Calculated properties

When SrLaO₄ (Cm) (+0.75% (100) biaxial strain) is calculated with PET-OMat-S (machine-learned potential) (remark: without LO-TO splitting), the top optical phonon is 1028 cm-1.
We ran DFT-PBEsol on Pt₅AlGe (P4/mmm) and found that its energy of formation is -0.57 eV/atom.
We ran PET-OMat-S (machine-learned potential) on MgZn2Se3 (Cmc21) and found that its energy of formation is -0.88 eV/atom.
We ran DFT (r2SCAN) on YLiS₂ (P2/m) and found that its static permittivity is 12.0.
We ran PBEsol on HSE06 bands+SOC on Zn₃S₂Se (I4̄m2) (-1% (100) biaxial strain) and found that its electron mobility at 300 K (mean over directions) is 509.4 cm²/(V s), its electron mobility at 300 K (in the strained plane, on average) is 505.2 cm²/(V s), its electron mobility at 300 K (normal to the strained plane) is 517.8 cm²/(V s), its hole mobility at 300 K (mean over directions) is 69.50 cm²/(V s), its hole mobility at 300 K (in the strained plane, on average) is 89.15 cm²/(V s) and its hole mobility at 300 K (normal to the strained plane) is 30.21 cm²/(V s).
When B4P2AsSb (P3m1) is calculated with DFT-PBEsol, the energy of formation is -0.02 eV/atom.
When PdAu₂Sn₄ (R3̄m) is calculated with r²SCAN+rVV10, the energy of formation is -0.20 eV/atom.
We ran DFT-PBEsol on Li₃As (lithium arsenide) (Fm3̄m) and found that its volume is 14.0 Å³/atom. As measured, Li3As (P63/mmc) has a volume of 16.27 Å³/atom (diffraction).